crystal & symmetry & system & experiment & functional & remark & result \\
\hline
Ge2PtSe2Te2 & - & substitutional Ga on the Ge site (GaGe) in a sheet, 1 out of 10 & - & N12-SX & doubtful & total spin magnetic moment of the cell 1 μB \\
Sn2Si7C & R3m & (11-20) surface, 7.7 Å film & - & SOGGA & - & density of states within about 0.2 eV of the Fermi energy 0.338 states/eV per atom \\
KVS2O8 & C2/m & neutral vacant O site (Va_O) (site 3 of 3), simulation box of 36 atoms & - & GGA-PBEsol & - & density of states within about 0.4 eV of the Fermi energy 0.273 states/eV per atom; spin polarisation in the vicinity of the Fermi level 100 %; total spin magnetic moment of the cell 6 μB; maximum atom-resolved spin moment 1.708 μB \\
Mg2Ga2S2Se3 & P-3m1 & two-dimensional (2D) nanosheet, 2L & - & HSE06+D3 & - & cleavage energy 0.21 J/m² \\
Sr3As2 & Immm & (010) surface, 6.0 Å film & - & r²SCAN & - & IP 2.99 eV \\
HfSi2 & P21/m & - & - & r²SCAN & - & density of states within about 0.4 eV of the Fermi energy 0.268 states/eV per atom; GH 98.85 GPa; modulus of elasticity (Hill average) 238.1 GPa; ν_VRH 0.204; polycrystalline longitudinal elastic wave velocity vl 5.757 km/s; polycrystalline shear wave velocity 3.510 km/s \\
Hf4S7Te & Pm & Bi substituting for Te, 1 in 4 & - & PET-MAD-S 1.6 (machine-learned potential) & doubtful: it includes the strain energy of another functional's geometry & substitution energy E_sub 1.79 eV \\
1T-silicon ditelluride & P-3m1 & - & - & r²SCAN+rVV10 & - & V/N 28.0 Å3/atom \\
Hf2Sn2S5Se3 & P3m1 & - & - & HSE06+D3(BJ) & - & computed largest energy gap near the Fermi level 1.336 eV; computed E_gap (HOMO-LUMO) 1.336 eV \\
ordered GaAs0.6Sb0.4 & I-4m2 & neutral vacant Sb site (VSb), vs. pure elements, 30 atoms/cell & - & SCAN+rVV10 & doubtful: it includes the strain energy of another functional's geometry & formation enthalpy 2.91 eV \\
Ba2PdCuAl6 & R-3m & - & - & HSE & - & density of states within about 0.4 eV of the Fermi energy 0.235 states/eV per atom \\
Rb3KZnP2 & R3m & - & - & LDA & doubtful: it includes the strain energy of another functional's geometry & alloy formation enthalpy from the R-3m parent compounds K4ZnP2 and Rb4ZnP2 5.825 meV/atom \\
Ca6HfSe2S6 & Fm-3m & - & - & GGA-PBEsol & - & K0 52 GPa \\
W5Mo7 & P2/m & neutral vacant W site (VW) (site 3 of 4), 24-atom supercell, W-rich conditions & - & r²SCAN+D3(BJ)-ATM & - & formation enthalpy 3.47 eV \\
ScPd4As2 & P4_2/mnm & - & - & rMS-RPBEl & doubtful: it includes the strain energy of another functional's geometry & formation energy per atom -0.69 eV atom⁻¹ \\
RbBe2F5 & C2 & substitutional Cs on the Rb site (CsRb), 12.5% Cs doping & - & HSE & - & lattice parameter along the a axis 8.252 Å; lattice parameter b 4.605 Å; c 6.382 Å; mean dopant–neighbour distance over the 6 closest atoms 3.047 Å; lattice volume change on a per-atom basis 1.095 % \\
FrAsTeO6 & P312 & substitutional F on the O site (FO), 1 out of 18 & - & r²SCAN & doubtful: the cell isn't fully relaxed & total spin magnetic moment of the cell 1 μB; maximum atom-resolved spin moment 0.187 μB \\
Ta4Ru3RhGa2Al2 & Imm2 & - & - & r²SCAN & - & Debye temperature from elastic wave velocities 318.1 K \\
TaPdNiTe3 & - & neutral Pd-on-Ni antisite in a sheet, 36-atom cell & - & HSE03 & - & E_vac − EF 4.78 eV \\
B27 iron monoboride & - & - & net moment = 0.55 μB/atom (from magnetic isotherms, on a polycrystal) & BLYP & - & total magnetic moment per atom 0.56 Bohr magnetons per atom \\
Mg3PdCu & Cmcm & (100) face, t_film = 8.9 Å & - & HSE & - & computed bandgap 0.00 eV \\
CrIrNi & - & (010)-oriented film, ~8 Å thick, indexed on the ordered crystal's axes, outermost Cr replaced by V & - & HISS & - & E_vac − EF 5.15 eV \\
SrMnZrN3 & P21/m & (110) surface, 9.0 Å film & - & r²SCAN & doubtful & IP 2.96 eV \\
BaRh2B2 & I4/mmm & (101) face, t_film = 11.0 Å & - & GGA-PBEsol & - & surface energy σ 1.62 J/m² \\